Computed values

PW91 run on Ta₃Ga₂ intermetallic in P4/mbm, no. 127 finished: computed bandgap energy = 0.00 eV
PBEsol run on BaTiSi₃O₉ in P6̄c2, no. 188, (101̄0) plane strained biaxially by +1% finished: computed bandgap energy = 3.23 eV
PBE run on ordered InP₀.₂As₀.₄Sb₀.₄ in R3m, no. 160, (0001) plane strained biaxially by +2% finished: a-axis lattice constant = 4.559 Å, c-axis length = 54.24 Å, mass per unit volume = 5.094 g cm⁻³, mean nearest-neighbour (NN) spacing = 2.716 Å, minimum first-shell distance around P = 2.581 Å, longest P bond length in the first coordination shell = 2.726 Å
PET-OMat-S (machine-learned potential) run on HfFe₅Sn₂Ge₂ (hafnium iron tin germanide) in Cm, no. 8, +3% biaxial (100) strain at constant perpendicular cell length finished: strain energy = 19.73 meV per atom, average in-plane stress (σ_xx + σ_yy)/2 (tensile > 0) = 6.061 GPa
GLLB-SC run on In3GaP4 in Amm2, +0.75% biaxial strain in the (001) plane finished: directionally averaged hole effective mass (harmonic mean) = 0.200 m_e
MACE-MPA-0 (machine-learned potential) run on TaSnC₂ (tantalum tin carbide) in P4̄m2, no. 115 finished: mean atomic volume = 15.6 Å³/atom
AM05 run on SiC in R3̄m, no. 166, uniaxial [112̄0] strain of +1.6% (remark: without LO-TO splitting) finished: ω_max(Γ) = 931 cm^-1 [measured: unstrained SiC (3-layer polytype, F-43m): highest zone-centre phonon 795 cm⁻¹ (Raman)]
PBEsol run on ordered LiTa₀.₅Nb₀.₅O₃ in R3̄, no. 148 finished: directionally averaged hole effective mass (harmonic mean) = 1.706 m_e, G_VRH = 99.40 GPa, Young's modulus (Voigt–Reuss–Hill average) = 243.9 GPa, elastic stiffness c11 = 270.3 GPa, elastic stiffness c12 = 51.66 GPa